First-principles data

* hexagonal TaW2HfS8 [P-6m2]: PBE+D3(BJ) ΔEf -1.1 eV atom⁻¹
* Si2N2O [Cmc21], -0.5% uniaxial strain along [001]: PBE unit-cell edge length a 8.972 Å, lattice constant b 5.550 Å, cell parameter along the c axis 4.871 Å, calculated density 2.743 g/cc, ⟨dNN⟩ 1.676 Å, min. O–1NN distance 1.639 Å [experimental value: Si2N2O (Cmc21): a = 8.872, b = 5.492, c = 4.849 Å (diffraction, on the paper's own axes); unstrained Si2N2O (sinoite, Cmc21): density 2.84 g/cm³ (calculated from X-ray cell)]
* orthorhombic Sr3Ca3Au2ZnHg [Amm2], +2.4% equibiaxial strain in (001): PBEsol V/N 31 Å^3/atom
* SnZrSe2Te2, sheet, +2.4% equibiaxial in-plane strain: LDA work function φ 6.0 eV
* trigonal Cd5ZnS2Se4 [P3m1]: LDA conduction-band effective mass 0.06 m_e
* Pt5B4 [P63/mmc], on the lattice of Rh5B4: PBEsol near-Fermi-level density of states (DOS, window half-width ≈ 0.4 eV) 0.378 states/eV per atom
* NaHV2O6 [R3]: PBEsol (remark: doubtful) conduction-band effective mass 2.62 m_e
* trigonal ordered CdS0.5Se0.5 [P3m1], +0.5% uniaxial strain parallel to [11-20]: PBEsol V/N 26 Å^3/atom
* rhombohedral KNbO3 [R3m], +1.6% biaxial strain in the (0001) plane: PBE εzz (z normal to the (0001) plane) -0.632 %
* tetragonal Y2Se2Te [I-4m2]: PBEsol V/N 33 Å^3/atom
* GeBi2STe3, sheet, uniaxially strained in-plane by +4.5%, normal to a shortest lattice vector: MACE-MPA-0 (machine-learned potential) E_strained − E_unstrained 8.628 meV per atom, in-plane uniaxial stress (+ tensile, − compressive) 2.685 N/m
* cubic Rb2TaNbO6 [Fm-3m]: SCAN conduction-band effective mass 0.42 m_e
* orthorhombic MnGe3S2Se2 [Imm2], +1.5% equibiaxial strain in (001): PBE V/N 21 Å^3/atom
* orthorhombic titanium dioxide [Pca21], under 10 GPa pressure: PBE calculated density 4.810 g/cc, ⟨dNN⟩ 1.901 Å, d_min(Ti–any atom) 1.861 Å [experimental value: TiO2 (phase not stated) at ambient pressure: density 4.26 g/cm³ (theoretical density)]
* trigonal ordered Ge0.75Si0.25 [P3m1], +1.5% (0001) biaxial strain, out-of-plane dimension fixed: GFN1-xTB (tight binding) E_strained − E_unstrained 5.552 meV per atom, average in-plane stress (tensile positive) 2.339 GPa
* rhombohedral Ba3InCoO6 [R-3c]: r2SCAN maximum local spin moment 0.000 μ_B
* monoclinic TiPtS2Se2 [P2/m]: PET-OMat-S (machine-learned potential) (remark: doubtful: it includes the strain energy of another functional's geometry) ΔEf -0.7 eV atom⁻¹
* ZrSi5N8 [Pm], -2.4% biaxial strain in the (100) plane, other dimensions held: PBE ⟨dNN⟩ 1.737 Å, min. N–1NN distance 1.672 Å, distance from nitrogen to the furthest atom in its first coordination sphere 1.811 Å
* triclinic HfGeSi2O8 [P1]: PBE (remark: doubtful) conduction-band effective mass 2.55 m_e
* β-Sn3N4 [P63/m], +2% biaxial strain in the (11-20) plane, other dimensions held: LDA theoretical band gap Eg 0.3 eV [experimental value: unstrained Sn3N4 (γ, spinel, Fd-3m): band gap 1.6 eV (direct, approximate)]
* tetragonal tungsten digermanide [I4/mmm], +1.5% uniaxial deformation along [001], cell otherwise fixed: PW91 near-Fermi-level density of states (DOS, window half-width ≈ 0.2 eV) 0.306 states/eV per atom, mean Fermi velocity ⟨vF⟩ 4.746 10⁵ m/s
* rhombohedral ordered Ge0.25Si0.75 [R3m], +1.5% equibiaxial strain in (0001): HSE06@PBE theoretical Eg (direct) 1.369 eV
* open-framework silicon (Si24): PBE theoretical Eg (direct) 0.592 eV [experimental value: smallest direct gap 1.39 eV (powder, optical absorption edge)]
* tetragonal ordered Hf0.5Zr0.5Se2 [P-4m2]: PET-OMAD-S (machine-learned potential) ΔEf -1.0 eV atom⁻¹